Rb2GaTi(AsO4)3 (Cc) (no spin) was studied in DFT (r2SCAN), where its calculated electronic band gap equals 2.9 eV.

AuInSiTe₄ (No. 82) was studied in hybrid DFT (HSE06), where its calculated electronic band gap equals 1.5 eV.

NNb₄O₃ (No. 221) was studied in DFT (r2SCAN), where its calculated electronic band gap equals 0.0 eV.

Bi₂ZnO₄ (bismuth zinc oxide) (No. 130) was studied in r²SCANh, where its calculated electronic band gap equals 3.3 eV.

When MoO3 (orthorhombic alpha-MoO3, Pnma) is measured, the band gap is 3.2 eV. Within r²SCAN+U, MoO₃ (molybdenum oxide) (No. 7) is found to have a calculated electronic band gap of 2.5 eV.

intermetallic Na₄CaBi₂ (No. 11) was studied in G0W0 with spin-orbit coupling, where its calculated electronic band gap equals 0.6 eV.

intermetallic Au₆Sn₅ (No. 15) was studied in DFT (r2SCAN), where its calculated electronic band gap equals 0.0 eV.

CaBi₂O₆ (calcium bismuth oxide) (No. 162) was studied in hybrid DFT (HSE06), where its calculated electronic band gap equals 2.6 eV.

Within DD-RSH-CAM with spin-orbit coupling, Cd₂GeSeTe₂ (No. 160) is found to have a calculated electronic band gap of 1.3 eV.

Within r²SCAN+rVV10, Cu₂ZnBeTe₄ (copper zinc beryllium telluride) (No. 121) is found to have a calculated electronic band gap of 0.0 eV.

Within hybrid DFT (HSE06), Mg₂O₆SbTl (No. 148) is found to have a calculated electronic band gap of 3.1 eV.

Within hybrid DFT (HSE06), NaInBiSb₃ (sodium indium bismuth antimonide) (No. 62) is found to have a calculated electronic band gap of 0.6 eV.